TiSiO4 (space group P2) (+1.5% biaxial strain in the (100) plane) was studied in rigid-ion Morse (force field), where its volume equals 16.0 Å3/atom.

PtPdEuAs₂ (space group P4/nmm) was studied in SevenNet-0 (machine-learned potential), where its volume equals 20.0 Å3/atom.

Within CHGNet 0.3.0+D3(BJ) (machine-learned potential), ordered Zr₀.₅Ti₀.₅Cl₄ (space group P2) (+0.5% isotropic strain within the (001) plane) is found to have a volume of 25.0 Å3/atom.

MoHfZrSi₆ (space group P2) was studied in GGA-PBE, where its volume equals 15.4 Å3/atom.

Sn₃Ag₂Au (space group Fmm2) was studied in GGA-PBE, where its volume equals 22.5 Å3/atom.

tantalum tetratelluride (space group P4/mcc) was studied in GGA-PBE, where its volume equals 30.5 Å3/atom. Measurements on TaTe4 (P4cc) find a volume of 28.89 Å³/atom (diffraction).

Ti₃SrBa₂O₉ (space group Pmm2) (uniaxial [100] strain of +0.5%) was studied in rigid-ion Morse (force field) (remark: doubtful), where its volume equals 12.6 Å3/atom.

Al₂Ga₂SbAs₃ (space group Amm2) was studied in PET-OMat-S (machine-learned potential), where its volume equals 25.3 Å3/atom.

SnZnAg₆ (space group Pmm2) (+1.2% isotropic strain within the (100) plane) was studied in PET-OMAD-S (machine-learned potential), where its volume equals 17.2 Å3/atom.

Al2PSb (space group P3m1) (at 3 GPa) was studied in GGA-PBE, where its volume equals 24.2 Å3/atom.

Within DFT-LDA, MoZrN₂ (space group P3̄m1) is found to have a volume of 10.7 Å3/atom.

Al₇P₃As₂Sb₂ (space group R3m) (-1.5% isotropic strain within the (0001) plane) was studied in GFN1-xTB (tight binding), where its volume equals 22.0 Å3/atom.